{"formula": "CoLaPtSi₂", "sg": "#129", "case": "at the lattice parameters of LaIrPtSi₂", "xc": "DFT (r2SCAN)", "elastic constant C13 [GPa]": 85.44, "elastic constant C33 [GPa]": 140.1, "elastic constant C44 [GPa]": 68.17, "largest spin moment on one atom [μB]": 0.817, "Poisson's ratio (Hill average)": 0.287, "longitudinal speed of sound in a polycrystal [km/s]": 4.702}
{"formula": "Ti4Ta4TeSe3", "sg": "I4mm", "xc": "rVV10", "remark": "doubtful", "elastic constant C11 [GPa]": 213.0, "elastic constant C12 [GPa]": 53.70, "Poisson's ratio (Hill average)": 0.254, "longitudinal speed of sound in a polycrystal [km/s]": 3.606}
{"formula": "CrPt3", "sg": "I4/mmm", "case": "spins up-up-down-down", "xc": "DFT (r2SCAN)", "net moment [μB per atom]": 0.0, "expt.": "Cr0.25Pt0.75 (Pm-3m): saturation moment per atom = 0.63 μB (spontaneous magnetization)"}
{"formula": "Al₃B₄N₇", "sg": "#160", "case": "+1% [112̄0] uniaxial strain, lateral dimensions fixed", "xc": "DFT (r2SCAN)", "computed smallest direct gap [eV]": 4.663}